Computed values

Compound	Space group	Case	experimental value	Method	Remark	Result
MoZr3N6	Cmc21	(110) surface plane	-	r2SCAN meta-GGA	-	γ_surf 0.98 J/m²
ScPdGa	Pnma	-	-	DFT (PBEsol)	-	bulk modulus B_0 115 GPa
Ni3Zr2	Cmcm	(010) surface plane, no spin	-	r2SCAN meta-GGA	-	workfunction 3.82 eV
lakargiite (calcium zirconium trioxide)	-	(010) surface plane	-	r2SCAN+rVV10	from the mean of two faces 1.3 eV apart; about 1.2 eV more on a face of like energy	electron affinity at the semilocal level 1.09 eV; ionization potential (semilocal DFT) 5.68 eV
CdBaCl4	I41/a	-	-	HSE06 hybrid DFT	-	computed smallest direct band-gap energy E_g,dir 5.51 eV
BiNb3Te3	P63/m	-	-	r2SCAN+rVV10	-	elastic shear modulus 35 GPa; elastic modulus 90 GPa
MnTmGe	Pnma	(210) surface plane	-	r2SCAN meta-GGA	-	workfunction 3.99 eV
CuAl2AsSe2	I-4m2	-	-	the study of doping limits (r2SCAN, against HSE06's band edges)	-	n-type dopability limit below the conduction-band minimum (CBM) 0.76 eV; p-type doping limit above the VBM 0.13 eV; lower of the two doping limits, each measured into the gap from its band edge 0.13 eV
Fe6Ba2O11	Pnnm	-	-	r2SCAN+U	-	elastic shear modulus 39 GPa; elastic modulus 104 GPa
Sn16GaBe15P32	P-4	-	-	r2SCAN meta-GGA	-	ΔH_f -0.28 eV atom⁻¹
olivine-type Mg2SiS4	-	-	-	r2SCAN meta-GGA	-	electron density-of-states effective mass 0.54 m_0; DOS effective mass m_d* for holes 1.12 m_0; smallest splitting between the lowest and next conduction bands near the conduction band minimum 0.56 eV; lightest principal electron mass 0.34 m_0; maximum directional electron effective mass 1.26 m_0; energy separation between the CBM and the opposite-spin conduction band edge 0.00 eV
Nb2Si	I4/mcm	-	-	r2SCAN, with faces that a learned potential relaxed and DFT didn't	-	formation energy of a 5 nm nanoparticle from MLIP-relaxed slabs (no DFT relaxation) -0.272 eV atom⁻¹
rock-salt TiC	Fm-3m	-	volume 10.13 Å³/atom (diffraction)	r2SCAN+rVV10	-	atomic volume 10.1 Å³ per atom
SnY2Sb	Cmcm	-	-	derived from r2SCAN+rVV10, and from the RPA on the lowest face (on RPBE's orbitals, with r2SCAN+rVV10's relaxation)	-	shear modulus–atomic spacing product normalised to the RPA surface energy γ_RPA 14.6
Bi2PbSr7O2	I4/mmm	no spin	-	r2SCAN+rVV10	-	ρ_calc 5.96 g/cm³; cohesive energy (E_coh) 4.01 eV atom⁻¹
CsTeSe3	P21/c	-	-	r2SCAN+rVV10	-	elastic shear modulus 9 GPa; elastic modulus 23 GPa
MgIn2GeN4	Pmn21	neutral Ge vacancy, Ge-rich	-	r2SCAN meta-GGA	-	energy of formation 6.71 eV
Tb3Fe2Ni7	R-3m	(0001) surface	-	r2SCAN meta-GGA	on (0001), next to Ni and Tb	adsorption energy ΔE_ads of CH4 dissociated into neighboring fragments, calculated with r2SCAN -0.87 eV
Sn2Pd2Mg	Pmmn	(010) surface plane	-	r2SCAN meta-GGA	-	workfunction 4.30 eV
Ga8Zn15HgO16N8	P1	-	-	B3LYP	-	computed band-gap energy 2.62 eV
ReMo8Sc15O48	Fmm2	-	-	HSEsol	the magnetic order is undecided	largest local moment 1.28 Bohr magnetons; μ_0M 0.06 T; E(lowest non-FM order) − E(FM) 20 meV per magnetic atom
KSbSe2	P-1	-	-	HSE06 hybrid DFT	-	computed smallest direct band-gap energy E_g,dir 2.13 eV
Sr2Ag2ZrS5	C2/m	-	-	r2SCAN meta-GGA	-	ρ_calc 4.73 g/cm³; energy relative to competing phases 13 meV per atom; cohesive energy (E_coh) 4.54 eV atom⁻¹
Hf4N5	I4/m	H_{i}	-	r2SCAN meta-GGA	-	E_b of one added H atom 0.14 eV; partial atomic volume of a single added H atom 0.3 Å^3; change in total magnetic moment of the cell on adding one H atom 0.00 Bohr magnetons